Computed values

Compound; Symmetry; Case; measured; Functional; Remark; Result
tetragonal Nb₅Au₂ intermetallic; #139; -; -; r2SCAN; -; mean density of states in a window of roughly ±0.2 eV centred on E_F 0.914 states/eV per atom
HgZn4As3; R-3m; -; -; SCAN+rVV10; -; mean density of states in a window of roughly ±0.2 eV centred on E_F 0.252 states/eV per atom
rhombohedral tantalum niobium vanadium carbide Ta₂Nb₂VC₅; #160; +1.5% biaxial strain in the (0001) plane; -; rMS-RPBEl; -; mean density of states in a window of roughly ±0.2 eV centred on E_F 0.369 states/eV per atom
rhombohedral In₂B₃N₃P₂; #160; -; -; r²SCAN+rVV10; -; mean density of states in a window of roughly ±0.2 eV centred on E_F 0.154 states/eV per atom
tetragonal lead iron tantalate; #123; -; Pb2FeTaO6 (alloy, R3m): ordered moment = 3.08 μB (for Fe, 10 K, neutron powder diffraction); OFR2; not the ground state; "mean density of states in a window of roughly ±0.2 eV centred on E_F 0.250 states/eV per atom; spin polarization near E_F -52.31 %; largest single-site spin moment (m_max) 3.614 μB"
tetragonal HfTiCu₃ intermetallic; #99; -; -; PBEsol; -; "mean density of states in a window of roughly ±0.2 eV centred on E_F 0.510 states/eV per atom; spin polarization near E_F 1.09 %; largest single-site spin moment (m_max) 0.244 μB"
VMoSi3C5; P3m1; -; -; r²SCAN+rVV10; -; mean density of states in a window of roughly ±0.2 eV centred on E_F 0.276 states/eV per atom
rhombohedral Pb₆Si₃C; #160; -; -; PBEsol; -; mean density of states in a window of roughly ±0.2 eV centred on E_F 0.259 states/eV per atom
tetragonal ordered Ta₀.₅Nb₀.₅Sn₂; #97; -; -; r2SCAN; -; mean density of states in a window of roughly ±0.2 eV centred on E_F 0.550 states/eV per atom
ScSnO; P4/nmm; -; -; PBEsol; -; mean density of states in a window of roughly ±0.2 eV centred on E_F 0.258 states/eV per atom
NbC; P-6m2; -; -; HSE06; -; mean density of states in a window of roughly ±0.2 eV centred on E_F 0.604 states/eV per atom
monoclinic Ti₂Ni₂Zn₃ intermetallic; #12; on the lattice of Hf2Ni2Zn3; -; PBEsol; -; mean density of states in a window of roughly ±0.2 eV centred on E_F 0.731 states/eV per atom
cubic TiTaRe₄ intermetallic; #216; on the lattice of TiTaCr4; -; rev-vdW-DF2; -; mean density of states in a window of roughly ±0.2 eV centred on E_F 0.892 states/eV per atom
B2 lead telluride; -; -; -; r2SCAN; -; "mean density of states in a window of roughly ±0.2 eV centred on E_F 0.549 states/eV per atom; average band velocity magnitude at E_F 5.681 10⁵ m/s"
rhombohedral nickel indium tin sulfide Ni₃InSnS₂; #166; -1.5% biaxial strain in the (0001) plane; -; HSE06; -; "mean density of states in a window of roughly ±0.2 eV centred on E_F 0.292 states/eV per atom; strain energy 3.623 meV/atom; average in-plane stress (tensile positive) -2.459 GPa"
tetragonal Co₂Ag₃Al₃ intermetallic; #123; at 7.5 GPa; -; vdW-DF-cx; -; "mean density of states in a window of roughly ±0.2 eV centred on E_F 0.501 states/eV per atom; spin polarization near E_F 7.12 %; largest single-site spin moment (m_max) 0.286 μB"
orthorhombic SrCa₃Ir₂Ag₂N₂; #69; -; -; HSE12s; -; "mean density of states in a window of roughly ±0.2 eV centred on E_F 0.384 states/eV per atom; Hill shear modulus 43.89 GPa; Hill-averaged Young's modulus 111.4 GPa; Poisson's ratio (Hill) 0.269; speed of sound (longitudinal, polycrystalline) 4.503 km s⁻¹; transverse sound velocity v_t of the polycrystalline aggregate 2.530 km s⁻¹"
CaGd3Se4; Cmmm; -; -; PBEsol; not the ground state; "mean density of states in a window of roughly ±0.2 eV centred on E_F 1.166 states/eV per atom; spin polarization near E_F -68.97 %; Hill shear modulus 43.25 GPa; Hill-averaged Young's modulus 107.7 GPa; largest single-site spin moment (m_max) 6.807 μB; Poisson's ratio (Hill) 0.245"
AlB2-type niobium diboride; -; -; -; PBEsol; -; "mean density of states in a window of roughly ±0.2 eV centred on E_F 0.340 states/eV per atom; average band velocity magnitude at E_F 8.262 10⁵ m/s"
hexagonal molybdenum triselenide; #182; -; -; mTASK; doubtful: the cell's symmetry or starting geometry may have kept it from a lower structure; mean density of states in a window of roughly ±0.2 eV centred on E_F 0.556 states/eV per atom
orthorhombic MnPd₄Cu₃Ni intermetallic; #42; -; -; r2SCAN; -; "mean density of states in a window of roughly ±0.2 eV centred on E_F 0.449 states/eV per atom; spin polarization near E_F -35.30 %; largest single-site spin moment (m_max) 4.020 μB"
orthorhombic zirconium titanium aluminum arsenide ZrTi₅AlAs₂; #38; -; -; r²SCAN+SOC; -; mean density of states in a window of roughly ±0.2 eV centred on E_F 0.402 states/eV per atom
La3Au2Si4; C2/m; -; -; HSE06; -; mean density of states in a window of roughly ±0.2 eV centred on E_F 0.390 states/eV per atom
tetragonal iron indium nitride Fe₇InN₂; #123; -; -; PBEsol; doubtful; mean density of states in a window of roughly ±0.2 eV centred on E_F 0.964 states/eV per atom